{"compound": "Ba2NiF6", "space_group": "P-3m1", "method": "r²SCAN", "remark": "doubtful", "electron effective mass m* [m_e]": 4.96}
{"compound": "Cs2SnBr4I2", "space_group": "I4/mmm", "method": "BEEF-vdW", "theoretical smallest direct gap [eV]": 0.846, "measured": "Cs2SnBr4I2 (alloy, Fm-3m): optical gap 1.63 eV (film, UV-vis-NIR absorption edge)"}
{"compound": "Sr2FeCuO4", "space_group": "C2/m", "system": "at 4.5 GPa", "method": "GGA-PBEsol", "net magnetic moment μ [μB/atom]": 0.00}
{"compound": "La4AsSe7", "space_group": "P-4m2, no. 115", "method": "GGA-PBEsol", "wavenumber of the lowest-lying optical phonon at the Brillouin zone centre (negative if imaginary) [cm-1]": 39.82}